DFT results

Task: estimate the MACE-MPA-0 (machine-learned potential) result for a neutral C vacancy in RbCuC2 (P42/mmc) (32-atom cell, from the pure elements).
Answer: defect formation energy 3.36 eV

Task: estimate the r2SCAN result for a Ru substitutional on In (site 1 of 4) in orthorhombic In8P7As (Pmmm, #47) (1 out of 16).
Answer: electronic density of states near the Fermi level (within about 0.4 eV) 0.414 states/eV per atom

Task: estimate the SevenNet-0 (machine-learned potential) result for monoclinic Ti2Se (C2/m, #12).
Answer: V/N 18.1 A^3/atom
In experiments on Ti2Se (Pnnm), the volume is 16.46 Å³/atom (diffraction).

Task: estimate the PBEsol result for rhombohedral Lu2Te3 (R-3, #148).
Answer: calculated band gap 0.64 eV

Q: What does HSE06 give for a (010)-oriented orthorhombic Fe5As surface (Cmmm, #65) (5.9-Å-thick slab)?
A: The calculated band gap is 0.00 eV.

Task: estimate the MACE-MPA-0 (machine-learned potential) result for monoclinic HfTiAu2 (C2/m, #12).
Answer: bulk modulus K 125 GPa

Task: estimate the PBEsol result for a (10-10)-oriented trigonal FrRb2Br3 surface (P-3m1, #164) (4.3-Å-thick slab).
Answer: calculated direct gap Eg,dir 3.281 eV

Q: What does r2SCAN give for a (10-11)-oriented hexagonal TaCo6Si6 surface (P6/mmm, #191) (7.3-Å-thick slab)?
A: The electronic density of states near the Fermi level (within about 0.2 eV) is 0.625 states/eV per atom.

Q: What does rVV10 give for an I substitutional on Te in CdI2-type HfTe2 (1 out of 18)?
A: The substitution energy E_sub is -0.50 eV.

Q: What does LDA give for a (010)-oriented monoclinic Ni3Si4 surface (C2/m, #12) (7.2-Å-thick slab)?
A: The vacuum work function is 5.22 eV.

Q: What does LDA give for the (110) surface of YAuAgIn (F-43m) (4.9 Å film)?
A: The calculated band gap is 0.00 eV.

Task: estimate the r2SCAN result for neutral P on the S site in rhombohedral Zr4P3S (R-3m, #166) (calculated in a cell of 32 atoms).
Answer: mean outward displacement of first-shell atoms from the defect site -0.108 angstrom and maximum host-atom displacement 0.110 angstrom

Q: What does PBEsol give for a neutral Se vacancy (site 1 of 3) in rhombohedral La8P3Se5 (R-3m, #166) (calculated in a cell of 32 atoms)?
A: The electronic density of states near the Fermi level (within about 0.4 eV) is 0.506 states/eV per atom.

Q: What does r2SCAN give for hexagonal La3CoGa3Sn2 (P-62m, #189)?
A: The unit cell dimension a is 7.507 angstrom, the c-axis length is 4.487 angstrom, the theoretical density is 6.992 g/cm3, the mean nearest-neighbour (NN) spacing is 2.833 angstrom and the shortest nearest-neighbor distance is 2.739 angstrom.

Q: What does HSE06 give for monoclinic Be6Hg2MgZn3Te12 (Cm, #8) (remark: doubtful)?
A: The average electron effective mass is 0.37 m_0.

Task: estimate the HSE12 result for a (110)-oriented tetragonal TaPdZn2 surface (P4/mmm, #123) (4.1-Å-thick slab) (remark: doubtful: it includes the strain energy of another functional's geometry).
Answer: γ_surf 1.65 J/m²

Q: What does HSE06 give for monoclinic BaScAuSe3 (P21/m, #11)?
A: The V/N is 25.8 A^3/atom.

Q: What does optB88-vdW give for tetragonal TaRuPd2 (P4/mmm, #123)?
A: The electronic density of states near the Fermi level (within about 0.4 eV) is 0.676 states/eV per atom.

Q: What does r2SCAN give for tetragonal LaAg3Al (I4mm, #107)?
A: The unit cell dimension a is 4.414 angstrom, the c-axis length is 11.28 angstrom, the theoretical density is 7.395 g/cm3, the mean nearest-neighbour (NN) spacing is 2.726 angstrom and the shortest nearest-neighbor distance is 2.549 angstrom.

Task: estimate the HSE06 result for zincblende BP (F-43m, #216).
Answer: optical absorption threshold at 10 per micron 4.393 eV, reflectance R at λ = 589 nm 23.72 %, refractive index at 589 nm 2.899, k at 589 nm 0.000, refractive index at 193 nm 4.707 and k at 193 nm 1.230
In the lab, it shows a refractive index of 3.26 (at 514.5 nm, 298 K, Brewster angle).

Task: estimate the HSE06 result for a Ga substitutional on Pb in tetragonal PbTiO3 (P4mm, #99) (Ga doping level: 25%) (remark: doubtful).
Answer: calculated widest DOS gap near the Fermi level EF 1.347 eV

Task: estimate the LDA result for a (11-20)-oriented 4H hexagonal Ag surface (7.2-Å-thick slab) (remark: doubtful).
Answer: electronic density of states near the Fermi level (within about 0.2 eV) 0.205 states/eV per atom

Q: What does PBEsol give for a (100)-oriented orthorhombic NaSr3Sb2H surface (Immm, #71) (4.7-Å-thick slab)?
A: The conduction band minimum below the vacuum level is 1.56 eV.

Task: estimate the HSE06 result for the (101) surface of BaPbCl4 (P4/mmm) (12.2 Å film).
Answer: conduction band minimum below the vacuum level 3.41 eV

Q: What does r2SCAN give for Ti substituting for Ta in Ta2NbGa2 (P4/mbm) (1 in 12)?
A: The electronic density of states near the Fermi level (within about 0.4 eV) is 0.381 states/eV per atom.

Task: estimate the r²SCAN+D3(BJ)-ATM+SOC result for tetragonal Hg2Zn3S4Se (I-4m2, #119) (remark: doubtful: it includes the strain energy of another functional's geometry).
Answer: formation energy per atom -0.68 eV per atom

Task: estimate the G0W0+BSE result for a (001)-oriented orthorhombic Ca2MgS3 surface (Immm, #71) (11.6-Å-thick slab).
Answer: exciton binding energy (lowest direct state) 0.778 eV and energy of the first bright exciton 3.165 eV

Task: estimate the HSE03 result for a (001) film of CoNi2 (about 10 Å thick, with Pt for the outermost Ni).
Answer: magnetic moment per atom 1.17 μB/atom

Q: What does MVS give for a free-standing 2D crystal of rhombohedral GeSe (R-3m, #166) (1 monolayer) (remark: doubtful)?
A: The conduction band minimum below the vacuum level is 3.35 eV.
As measured, GeSe (Pnma) has an electron affinity of 4.27 eV (ionisation energy less the band gap).

Q: What does r2SCAN give for a neutral Ge vacancy (site 2 of 8) in monoclinic TaW2MoGe8 (Pm, #6) (24-atom supercell, elemental reference states) (remark: doubtful: it includes the strain energy of another functional's geometry)?
A: The defect formation energy is 1.58 eV.

Task: estimate the rVV10 result for a free-standing 2D crystal of hexagonal SnZnTe2 (P63mc, #186) (1 monolayer).
Answer: energy of cleavage 0.35 J/m²

Q: What does vdW-DF-C09 give for neutral Cu on the Mg site in trigonal Mg3Y3IrAgCu (P3, #143) (calculated in a cell of 27 atoms)?
A: The electronic density of states near the Fermi level (within about 0.4 eV) is 0.744 states/eV per atom.